Calculated properties

Q: What does r²SCAN give for orthorhombic TaWB$_{2}$ in Amm2?
A: The heat of formation is -0.6 eV per atom.

Q: What does r2SCAN+U give for triclinic Ba$_{6}$Mo$_{5}$O$_{20}$(BO$_{3}$) in P-1?
A: The heat of formation is -2.6 eV per atom.

Task: estimate the r²SCAN result for triclinic Ni$_{3}$Nb$_{7}$O$_{20}$ in P-1.
Answer: heat of formation -2.5 eV per atom

Q: What does r²SCAN give for monoclinic Cu$_{7}$GaAl$_{6}$O$_{14}$ in C2/m?
A: The heat of formation is -2.2 eV per atom.

Q: What does HSE give for orthorhombic AcInO$_{3}$ in Pnma?
A: The heat of formation is -2.6 eV per atom.

Q: What does r²SCAN give for Ti2GeO6 in P42/mnm?
A: The heat of formation is -2.8 eV per atom.

Task: estimate the r2SCAN+rVV10 result for trigonal In$_{4}$GeTe$_{4}$ in P-3m1.
Answer: heat of formation -0.4 eV per atom

Q: What does r2SCAN+rVV10 give for spinel CdAl2O4 in Fd-3m?
A: The heat of formation is -2.7 eV per atom.
When it is measured, the formation enthalpy is -1917 kJ/mol (298 K, Kubaschewski's thermochemical tables).